Compound & Space group & Functional & Theoretical energy gap [eV] & experiment \\
\hline
BaSn2H & P3m1 & r2SCAN+rVV10 & 0.00 & - \\
NaYS2 & R-3m & DFT-HSE06 & 3.26 & NaYS2 (R-3m): band gap = 4.01 eV (doped, band edge in photoluminescence excitation) \\
NaInO$_{2}$ (sodium indate) & R-3m & DD-r2SCANH with spin-orbit coupling & 4.94 & band gap = 3.9 eV (powder) \\
NiRuAl$_{2}$ & Fm-3m & DFT-r2SCAN & 0.00 & - \\